Computed values

| Crystal | Space group | System | Method | Remark | Volume per atom [Å^3/atom] | measured |
|---|---|---|---|---|---|---|
| trigonal BaSrLi$_{2}$Sb$_{2}$ | P-3m1 | - | PET-MAD-S 1.6 (machine-learned potential) | - | 29.9 | - |
| cubic Cs$_{2}$InCrBr$_{6}$ | Fm-3m | - | r²SCAN50 | not the ground state | 35.2 | - |
| L12 TiPd3 | Pm-3m | -1.2% biaxial strain in the (111) plane | HSE06 | - | 14.4 | unstrained TiPd3 (Pm-3m): volume 13.94 Å³/atom (diffraction) |
| orthorhombic CsAuZnSe$_{2}$ | Cmme | - | r²SCAN+D4 | - | 28.7 | - |
| tetragonal Sc$_{2}$FeAl$_{4}$Ga$_{2}$ | I4/mmm | - | SevenNet-l3i5 (machine-learned potential) | - | 17.2 | - |
| tetragonal TiIr$_{4}$In$_{3}$ | I4/mmm | - | r2SCAN | - | 16.3 | - |
| orthorhombic NaAs$_{3}$O$_{4}$I$_{2}$ | Amm2 | - | MACE-MPA-0 (machine-learned potential) | - | 19.1 | - |
| rhombohedral Pb$_{4}$SnSe$_{2}$Te$_{3}$ | R3m | under an applied pressure of 2 GPa | GFN1-xTB (tight binding) | - | 26.9 | - |
| tetragonal ordered In$_{0.75}$Ga$_{0.25}$As | I4/mmm | (001) plane strained biaxially by -0.8% | PBEsol | - | 21.4 | - |
| Nb2WMoSe8 | Pmm2 | +1.5% uniaxial strain along [100] | GFN1-xTB (tight binding) | doubtful: it relaxed to a cell whose proportions differ from the given one's by over 8% | 18.7 | - |
| tetragonal FeCu$_{7}$ | I4/mmm | - | HSEsol | - | 11.7 | - |
| rhombohedral Sn$_{4}$HgS$_{5}$ | R-3m | - | PBEsol | - | 23.0 | - |